{"formula": "HfLi4Zn", "sg": "F-43m, No. 216", "xc": "PET-OMat-S (machine-learned potential)", "remark": "without LO-TO splitting", "ω_max(Γ) [cm^-1]": 597}
{"formula": "HfRhIn5", "sg": "P4/mmm, No. 123", "xc": "PET-OMat-S (machine-learned potential)", "remark": "without LO-TO splitting", "ω_max(Γ) [cm^-1]": 184}
{"formula": "Sc2MnCdC", "sg": "P4/mmm, No. 123", "xc": "PET-OMat-S (machine-learned potential)", "remark": "not the ground state; without LO-TO splitting", "ω_max(Γ) [cm^-1]": 682}
{"formula": "Na9PTe3", "sg": "Pm-3m, No. 221", "xc": "PBEsol+D3(BJ)", "remark": "without LO-TO splitting", "ω_max(Γ) [cm^-1]": 288}
{"formula": "Y3Ru2In", "sg": "P4/mmm, No. 123", "xc": "GGA-PBEsol", "remark": "without LO-TO splitting", "ω_max(Γ) [cm^-1]": 218}
{"formula": "AgInSn5", "sg": "P4/mmm, No. 123", "xc": "GGA-PBEsol", "remark": "without LO-TO splitting", "ω_max(Γ) [cm^-1]": 126}
{"formula": "Mn2Fe5Zn", "sg": "I4/mmm, No. 139", "xc": "MACE-MPA-0 (machine-learned potential)", "remark": "without LO-TO splitting", "ω_max(Γ) [cm^-1]": 248}
{"formula": "Ir4In3Sn3", "sg": "P2/m, No. 10", "xc": "HSE06", "remark": "without LO-TO splitting", "ω_max(Γ) [cm^-1]": 204}
{"formula": "Cs2LiTiCl6", "sg": "P-3m1, No. 164", "xc": "SevenNet-0 (machine-learned potential)", "remark": "without LO-TO splitting", "ω_max(Γ) [cm^-1]": 295}
{"formula": "InCuTiCl6", "sg": "P312, No. 149", "xc": "r²SCAN", "remark": "without LO-TO splitting", "ω_max(Γ) [cm^-1]": 299}
{"formula": "PtIn3", "sg": "I4/mmm, No. 139", "xc": "GGA-PBEsol", "remark": "without LO-TO splitting", "ω_max(Γ) [cm^-1]": 151}
{"formula": "Mg2Ga2Sn3", "sg": "P-1, No. 2", "xc": "PET-MAD-S 1.6 (machine-learned potential)", "remark": "doubtful; without LO-TO splitting", "ω_max(Γ) [cm^-1]": 211}
{"formula": "ordered GaSe0.5S0.5", "sg": "R3m, No. 160", "case": "+2% biaxial strain in the (0001) plane", "measured": "unstrained GaSe0.5S0.5 (alloy, layered hexagonal, P63/mmc): highest zone-centre phonon = 340 cm⁻¹ (Raman spectroscopy)", "xc": "LDA", "remark": "without LO-TO splitting", "ω_max(Γ) [cm^-1]": 333}
{"formula": "AgHg2GaS2Se2", "sg": "Cm", "xc": "SevenNet-0+D3(BJ) (machine-learned potential)", "remark": "without LO-TO splitting", "ω_max(Γ) [cm^-1]": 333}
{"formula": "Ni2Pd4Cu3Al3", "sg": "P3m1", "xc": "SevenNet-l3i5 (machine-learned potential)", "remark": "without LO-TO splitting", "ω_max(Γ) [cm^-1]": 304}
{"formula": "Pb2Cd3SnSe6", "sg": "P3m1, No. 156", "xc": "PET-OMAD-S (machine-learned potential)", "remark": "without LO-TO splitting", "ω_max(Γ) [cm^-1]": 158}
{"formula": "Fr2KAlCl6", "sg": "Fm-3m", "xc": "GGA-PBEsol", "remark": "without LO-TO splitting", "ω_max(Γ) [cm^-1]": 342}
{"formula": "Sc4Ir2Tl", "sg": "R-3m, No. 166", "xc": "PET-OMAD-S (machine-learned potential)", "remark": "without LO-TO splitting", "ω_max(Γ) [cm^-1]": 274}
{"formula": "InAl2N2P", "sg": "P3m1, No. 156", "xc": "PET-OMAD-S (machine-learned potential)", "remark": "without LO-TO splitting", "ω_max(Γ) [cm^-1]": 698}
{"formula": "HgZn6Te7", "sg": "R3m, No. 160", "xc": "Stillinger-Weber (force field)", "remark": "without LO-TO splitting", "ω_max(Γ) [cm^-1]": 277}
{"formula": "Cr4VSe8", "sg": "P-3m1, No. 164", "xc": "SevenNet-l3i5 (machine-learned potential)", "remark": "without LO-TO splitting", "ω_max(Γ) [cm^-1]": 300}
{"formula": "Mg3IrO6", "sg": "R-3, No. 148", "xc": "MACE-MPA-0 (machine-learned potential)", "remark": "without LO-TO splitting", "ω_max(Γ) [cm^-1]": 661}
{"formula": "Co2WAl2", "sg": "I4/mmm", "xc": "PET-OMat-S (machine-learned potential)", "remark": "without LO-TO splitting", "ω_max(Γ) [cm^-1]": 499}
{"formula": "Eu2CuAu3Pb4", "sg": "C222", "xc": "PET-OMat-S (machine-learned potential)", "remark": "doubtful: it relaxed to a cell whose proportions differ from the given one's by over 8%; without LO-TO splitting", "ω_max(Γ) [cm^-1]": 146}
{"formula": "C10H24Cu2N4O8", "sg": "P-1", "case": "at 2 GPa", "xc": "rVV10", "remark": "not the ground state; doubtful; without LO-TO splitting", "ω_max(Γ) [cm^-1]": 3105}
{"formula": "titanium orthosilicate", "sg": "I-4m2, No. 119", "xc": "MACE-MPA-0 (machine-learned potential)", "remark": "without LO-TO splitting", "ω_max(Γ) [cm^-1]": 775}
{"formula": "Sc2OsNi", "sg": "P4/mmm", "xc": "GGA-PBEsol", "remark": "without LO-TO splitting", "ω_max(Γ) [cm^-1]": 333}
{"formula": "Al3BNAs3", "sg": "Cm, No. 8", "xc": "PET-MAD-S 1.6 (machine-learned potential)", "remark": "without LO-TO splitting", "ω_max(Γ) [cm^-1]": 706}
{"formula": "Pt3Cu2", "sg": "R-3m, No. 166", "xc": "GGA-PBEsol", "remark": "without LO-TO splitting", "ω_max(Γ) [cm^-1]": 246}
{"formula": "Ta3Al2S6", "sg": "R32", "xc": "PET-MAD-S 1.6 (machine-learned potential)", "remark": "without LO-TO splitting", "ω_max(Γ) [cm^-1]": 355}
{"formula": "UPtGa", "sg": "P-62m, No. 189", "xc": "SevenNet-l3i5 (machine-learned potential)", "remark": "without LO-TO splitting", "ω_max(Γ) [cm^-1]": 210}
{"formula": "Ga2Al3PAs4", "sg": "Imm2, No. 44", "xc": "MACE-MPA-0 (machine-learned potential)", "remark": "without LO-TO splitting", "ω_max(Γ) [cm^-1]": 390}